Simulation summary

Task: estimate the MACE-MPA-0+D3(BJ) (machine-learned potential) result for In₂S₃ (indium sulfide) (space group I4₁/amd, tetragonal) (-0.5% biaxial strain parallel to (001)).
Answer: atomic volume 23.5 Å3/atom
Measurements on unstrained In2S3 (I41/amd) find a volume of 23.49 Å³/atom (293 K, diffraction).

Q: What does GGA-PBE give for MnFePd₆ intermetallic (space group P4/mmm, tetragonal)?
A: The atomic volume is 14.9 Å3/atom.

Task: estimate the WC result for Ba₂LaO₆Sb (space group C2/m, monoclinic).
Answer: atomic volume 16.2 Å3/atom

Q: What does PET-OMat-S (machine-learned potential) give for W₂PtNi intermetallic (space group Pmmm, orthorhombic) (+0.5% biaxial strain parallel to (001))?
A: The atomic volume is 14.7 Å3/atom.